{"compound": "Hf₄Si₃Ge", "space_group": "Cmmm", "method": "PET-OMAD-S (machine-learned potential)", "bulk modulus [GPa]": 125}
{"compound": "ilmenite-type SnZnO₃", "system": "+3% equibiaxial strain in (0001)", "method": "DFT-PBEsol", "hole mass (harmonic mean over directions) [m_e]": 2.675, "energy relative to the unstrained cell [meV/atom]": 21.10, "mean in-plane stress, positive in tension [GPa]": 9.780}
{"compound": "intermetallic PtCu", "space_group": "Cmmm", "method": "DFT-r2SCAN", "remark": "doubtful", "density of states within about 0.2 eV of the Fermi level [states/eV per atom]": 0.420}
{"compound": "MgCN₂", "space_group": "R3̄m", "method": "TASK", "mean electron effective mass [m_e]": 1.06}
{"compound": "Ir₃RuGeSi₃", "space_group": "R3", "method": "MACE-MPA-0 (machine-learned potential)", "volume [Å³/atom]": 13.4}
{"compound": "Ta2NbN3", "space_group": "P-6", "method": "DFT-PBEsol", "volume [Å³/atom]": 11.2}
{"compound": "sodium bismuth titanium oxide (NaBiTi₂O₆)", "space_group": "P4mm", "method": "DFT-PBEsol", "bulk modulus [GPa]": 81}
{"compound": "intermetallic Ru₂PtAg", "space_group": "P3m1", "method": "DFT-PBEsol", "density of states within about 0.4 eV of the Fermi level [states/eV per atom]": 0.686}
{"compound": "cadmium mercury telluride (Cd₅Hg₃Te₈)", "space_group": "Cm", "method": "PET-MAD-S 1.6 (machine-learned potential)", "volume [Å³/atom]": 35.3}
{"compound": "SnSeTe", "space_group": "P3m1", "method": "rev-vdW-DF2", "density of states within about 0.2 eV of the Fermi level [states/eV per atom]": 0.554, "mean Fermi velocity [10⁵ m/s]": 7.213}
{"compound": "Pt₃TeSe₅", "space_group": "P3m1", "system": "+2.4% equibiaxial strain in (0001)", "method": "TPSS", "remark": "doubtful", "density of states within about 0.2 eV of the Fermi level [states/eV per atom]": 0.351}
{"compound": "NbSnS2Se2", "space_group": "P2/m", "system": "-2.4% biaxial strain in the (100) plane", "method": "PBE+D3(BJ)", "density of states within about 0.2 eV of the Fermi level [states/eV per atom]": 0.443, "mean in-plane stress, positive in tension [GPa]": -3.476}
{"compound": "gallium indium nitride (GaInN₂)", "space_group": "R3̄m", "method": "HSE06@PBE", "calculated band gap [eV]": 1.54, "experiment": "In0.5Ga0.5N (alloy, wurtzite, P63mc): band gap = 1.75 eV (film, 295 K, optical absorption)"}
{"compound": "lanthanum scandium gallium oxide (La₂ScGaO₆)", "space_group": "P4/mmm", "method": "DFT-PBE", "formation energy [eV/atom]": -2.98}
{"compound": "indium telluride (InTe)", "space_group": "P6₃/mmc", "method": "PBE+D3(BJ)", "shear modulus (Hill average) [GPa]": 12.74, "Young's modulus (Hill average) [GPa]": 32.24, "elastic constant C11 [GPa]": 49.73, "elastic constant C12 [GPa]": 16.11, "elastic constant C13 [GPa]": 10.78}
{"compound": "dhcp Ag", "method": "WC", "density of states within about 0.2 eV of the Fermi level [states/eV per atom]": 0.269, "mean Fermi velocity [10⁵ m/s]": 13.81, "shear modulus (Hill average) [GPa]": 31.26, "Young's modulus (Hill average) [GPa]": 85.97, "elastic constant C11 [GPa]": 155.3, "elastic constant C12 [GPa]": 107.1, "experiment": "Ag (Fm-3m): shear modulus = 30.3 GPa (293 K, isotropic aggregate), Young's modulus = 78 GPa (approximate)"}
{"compound": "intermetallic Fe₄Ni", "space_group": "R3̄m", "method": "MEAM (force field)", "shear modulus (Hill average) [GPa]": 51.87, "Young's modulus (Hill average) [GPa]": 141.6, "elastic constant C11 [GPa]": 274.9, "elastic constant C12 [GPa]": 139.3, "elastic constant C13 [GPa]": 116.8, "elastic constant C33 [GPa]": 283.2}
{"compound": "Au₃Cl₂Br", "space_group": "Immm", "method": "PET-OMat-S (machine-learned potential)", "volume [Å³/atom]": 27.8}
{"compound": "Hf₂P₃I₃", "space_group": "Pm", "method": "PBE+D3(BJ)", "volume [Å³/atom]": 24.9}
{"compound": "intermetallic Au₂AgInSn₄", "space_group": "P2/m", "method": "DFT-PBEsol", "volume [Å³/atom]": 23.9}
{"compound": "CrTaCN", "space_group": "R3m", "method": "SevenNet-l3i5 (machine-learned potential)", "volume [Å³/atom]": 10.1}
{"compound": "hcp Mg", "space_group": "P6₃/mmc", "method": "MEAM (force field)", "volume [Å³/atom]": 23.2, "experiment": "volume = 23.24 Å³/atom (diffraction)"}
{"compound": "L12 Zn₃Mn", "method": "DFT-r2SCAN", "remark": "not the ground state; doubtful", "bulk modulus [GPa]": 91}
{"compound": "As2Sb2SeTe5", "space_group": "Pm", "system": "-1% biaxial strain in the (001) plane", "method": "HSE06@PBE", "remark": "doubtful: the k-points may have missed a band edge, or a crossing of bands", "calculated band gap [eV]": 0.40}